HSE06@PBE gives CdSSeZn (P3m1, #156) a theoretical E$_{g}$ of 2.1 eV. In the lab, Cd0.5Zn0.5S0.5Se0.5 (wurtzite, P63mc) shows a band gap of 2.45 eV (film, 300 K, optical transmission).